GdTl9Te6 in #87 by PBEsol => length of lattice vector a 8.783 angstrom, lattice parameter c 13.02 angstrom; vs experiment: a = 8.87, c = 13.066 Å (295 K, powder X-ray diffraction)
SC16 GaAs in #205, Fe_Ga, 1 in 16 by r2SCAN => length of lattice vector a 6.953 angstrom, average of the 4 shortest interatomic distances from the doping site 2.457 angstrom, relative variation of the volume per atom -0.370 %